First-principles data

Task: estimate the DFT (PBE) result for Ge3Si (P-3m1) (+0.8% uniaxial strain along [0001]) (remark: without LO-TO splitting).
Answer: highest zone-center phonon 382 cm-1

Task: estimate the DFT-LDA result for MgSiN₂ (R3m, No. 160) (remark: without LO-TO splitting).
Answer: highest zone-center phonon 1060 cm-1
As measured, MgSiN2 (wurtzite-derived orthorhombic, Pna21) has a highest zone-centre phonon of 1026 cm⁻¹ (powder, Raman).

Task: estimate the MACE-MPA-0 (machine-learned potential) result for CoPtAl₅ (Cm, No. 8) (remark: without LO-TO splitting).
Answer: highest zone-center phonon 360 cm-1

Task: estimate the DFT (PBE) result for LiAsZr₂O₆ (P4/mmm, No. 123) (remark: without LO-TO splitting).
Answer: highest zone-center phonon 785 cm-1

Task: estimate the SevenNet-l3i5 (machine-learned potential) result for Sc₄PO₄Cl (C2/m, No. 12) (remark: without LO-TO splitting).
Answer: highest zone-center phonon 593 cm-1

Task: estimate the PET-OMat-S (machine-learned potential) result for W₂Ni (I4/mmm, No. 139) (remark: without LO-TO splitting).
Answer: highest zone-center phonon 177 cm-1

Task: estimate the RPBE+D3 result for Cs₂NaI₃ (P3̄m1, No. 164) (remark: without LO-TO splitting).
Answer: highest zone-center phonon 127 cm-1

Task: estimate the DFT (PBE) result for YGa₃N₄ (Pm, No. 6) (in the unit cell of InGa₃N₄) (remark: without LO-TO splitting).
Answer: highest zone-center phonon 710 cm-1

Task: estimate the MACE-MPA-0 (machine-learned potential) result for BaAu₂Se₄ (I4₁/a, No. 88) (remark: doubtful: it relaxed to a cell whose proportions differ from the given one's by over 8%; without LO-TO splitting).
Answer: highest zone-center phonon 208 cm-1

Task: estimate the DFT (PBEsol) result for NbMoN₂ (P6̄m2, No. 187) (at a pressure of 7.5 GPa) (remark: without LO-TO splitting).
Answer: highest zone-center phonon 606 cm-1

Task: estimate the SevenNet-0 (machine-learned potential) result for PtCoPd (P3m1, No. 156) (remark: without LO-TO splitting).
Answer: highest zone-center phonon 232 cm-1

Q: What does CHGNet 0.3.0 (machine-learned potential) give for delta′-LiAl₃ (Pm3̄m, No. 221) (uniaxial strain ∥ [111]: -0.75%) (remark: without LO-TO splitting)?
A: The highest zone-center phonon is 340 cm-1.

Task: estimate the PET-OMat-S (machine-learned potential) result for Co2P (Fm-3m) (+2.25% biaxial strain in the (001) plane) (remark: without LO-TO splitting).
Answer: highest zone-center phonon 372 cm-1

Q: What does DFT (PBEsol) give for HfWN₂ (P6̄m2, No. 187) (remark: without LO-TO splitting)?
A: The highest zone-center phonon is 588 cm-1.

Task: estimate the DFT (PBEsol) result for a 2D slab of TaS₂ (+0.75% in-plane biaxial strain) (remark: without LO-TO splitting).
Answer: highest zone-center phonon 372 cm-1

Q: What does DFT (PBEsol) give for YGaAl₂N₄ (Cm, No. 8) (remark: without LO-TO splitting)?
A: The highest zone-center phonon is 719 cm-1.